Simulation summary

According to PBEsol, a neutral C vacancy in TaNbC in P3m1 (27-atom cell) has a density of states within about 0.4 eV of the Fermi level of 0.498 states/eV per atom.
According to PBEsol, the (110) surface of zinc-blende HgSe in F-43m (6.7 Å film) has an ionization potential of 5.38 eV. Measurements on HgSe (F-43m) find an ionisation energy of 5.8 eV (photoelectric threshold).
At the LDA level, the (110) surface of KNaH2 in P4/mmm (15.4 Å film) shows a surface energy of 0.16 J/m².
At the PBE+D3(BJ) level, an atomically thin sheet of ordered In₀.₅Ga₀.₅S₀.₅Se₀.₅ in R3m (2-layer) (remark: doubtful) shows an ionization potential of 6.18 eV.
At the LDA (VWN) level, P_S (site 3 of 4) in NbMo₃S₈ in Pmm2 (12.5% P doping) (remark: doubtful) shows a density of states within about 0.4 eV of the Fermi level of 0.396 states/eV per atom.
At the MACE-MPA-0 (machine-learned potential) level, IrGe in Pnma shows a volume of 15.9 Å³ per atom. Experiment gives it a volume of 15.37 Å³/atom (diffraction).
At the PBEsol level, m-ZrO₂ (remark: doubtful: it includes the strain energy of another functional's geometry) shows a formation energy of -3.55 eV per atom. Experiment gives it a formation enthalpy of -258.2 kcal/mol (baddeleyite).
According to PBE, ordered Ba₂.₅Ca₀.₅NSb in I4/mmm has a highest zone-centre vibration of the computed cell of 342.9 cm⁻¹.
At the HSE06 level, Fe substituting for Zn in wurtzite ZnS in P63mc (5.56% Fe) (remark: doubtful) shows a calculated widest gap near the Fermi level of 3.202 eV. In the lab, undoped ZnS (P63mc) shows a band gap of 3.87 eV.
At the PBEsol level, C_N (site 3 of 4) in ordered In₀.₇₅Al₀.₂₅N in P3m1 (25% C doping) shows a lattice constant a of 3.402 Å, a lattice constant c of 11.50 Å, a mean distance from the doped site to its 4 nearest neighbours of 2.187 Å and a change in volume per atom of 1.413 %.
At the PET-MAD-S 1.6 (machine-learned potential) level, Sb_S in PdPtSTe in R3m (1 out of 7) (remark: doubtful: it includes the strain energy of another functional's geometry) shows a substitution energy of -0.22 eV.
According to PBE, a (110)-oriented ordered Sr₀.₅Ca₀.₅ surface in P4/mmm (t_film = 17.3 Å) has a surface energy of 0.40 J/m².
At the PBEsol level, a neutral O vacancy (site 3 of 4) in W2ReO9 in Cmmm (24-atom cell) (remark: doubtful) shows a density of states within about 0.4 eV of the Fermi level of 0.317 states/eV per atom.
At the PBEsol level, the (101) surface of Co2B in I4/mcm (4.8 Å film) shows a density of states within about 0.2 eV of the Fermi level of 1.252 states/eV per atom, a spin polarisation near the Fermi level of -66.23 % and a largest spin moment on one atom of 1.162 μB.
At the PBE level, a (112̄0)-oriented PdNi surface in R3̄m (t_film = 4.0 Å) shows a density of states within about 0.2 eV of the Fermi level of 1.852 states/eV per atom, a spin polarisation near the Fermi level of -76.78 % and a largest spin moment on one atom of 0.949 μB.
At the PBEsol level, V_Mg⁰ in ordered Mg₀.₅Zn₀.₅O in P3m1 (biaxially strained by +2% in the (0001) plane, cell of 36 atoms) shows a mean outward shift of the defect site's first shell of neighbours of 0.273 Å and a largest shift of a host atom of 0.438 Å.
According to PBEsol, a (001)-oriented anticotunnite Na₂S surface (t_film = 12.5 Å) has an ionization potential of 3.92 eV.
At the PBE level, V_Hf⁰ (site 1 of 3) in ordered Hf₁.₅Zr₀.₅NbN₃ in P3m1 (36 atoms/cell) shows a density of states within about 0.4 eV of the Fermi level of 0.314 states/eV per atom.
According to r²SCAN, an atomically thin sheet of Bi₂Sb₄TeSe₈ has a mean distance to the nearest neighbour of 2.835 Å, a height between the outermost atoms of 7.105 Å, a lattice constant a of 4.104 Å, a lattice constant b of 21.35 Å, a mean distance from Te to its 3 nearest neighbours of 3.109 Å and a mean distance from Se to its 3 nearest neighbours of 2.871 Å.
At the PET-OMat-S (machine-learned potential) level, ZnSiN2 in P3m1 shows a formation energy of -0.52 eV per atom.
At the PBE level, an atomically thin sheet of ordered Mo₀.₅W₀.₅Se₂ in C2/m (1L) (remark: doubtful: it includes the strain energy of another functional's geometry) shows a formation energy of -0.62 eV per atom.
At the HSE06@PBE level, an atomically thin sheet of AlB₅N₆ in Cm (2-layer) shows a calculated smallest direct gap of 4.122 eV.
At the PBE0 level, GaP in P3m1 shows a calculated widest gap near the Fermi level of 3.088 eV and a calculated gap between filled and empty levels of 3.088 eV. In experiments on GaP (F-43m), the band gap is 2.27 eV.
At the PBEsol level, GaBAl₆N₈ in Pm shows a formation energy of -1.27 eV per atom.
According to r²SCAN, a (110)-oriented Re₂AlB₂ surface in Cmmm (t_film = 5.9 Å) has a density of states within about 0.2 eV of the Fermi level of 0.650 states/eV per atom.
At the HSE06@PBE level, a (112̄0)-oriented ordered KCl₀.₅I₀.₅ surface in R3̄m (t_film = 6.8 Å) shows an electron affinity of 1.43 eV.
At the r²SCAN level, Ti₄MoN₅ in C2/m shows a lattice constant a of 10.01 Å, a lattice constant b of 2.994 Å and a lattice constant c of 7.425 Å.
According to PBEsol, a (110)-oriented TiMoSi₄ surface in F222 (t_film = 8.2 Å) has a work function of 4.13 eV.
At the HSEsol level, P substituting for Se in a sheet of MoSe2 (1 in 24) shows a calculated widest gap near the Fermi level of 1.627 eV, a calculated gap between filled and empty levels of 0.348 eV, a net spin moment of the cell of 1 μB and a largest spin moment on one atom of 0.213 μB.
At the PBE+D3(BJ) level, Bi4AsSe4Br in C2/m shows a formation energy of -0.32 eV per atom.
At the LDA level, a (010)-oriented TiPtSi₂ surface in Pmc2₁ (t_film = 4.7 Å) shows a density of states within about 0.2 eV of the Fermi level of 0.830 states/eV per atom.
According to PBE, ordered In₀.₅Ga₀.₅N in Pmn2₁ has a lattice constant a of 3.387 Å, a lattice constant b of 5.945 Å, a lattice constant c of 5.479 Å, a density of 6.398 g/cm³, a mean distance to the nearest neighbour of 2.013 Å and a shortest distance between two atoms of 1.949 Å.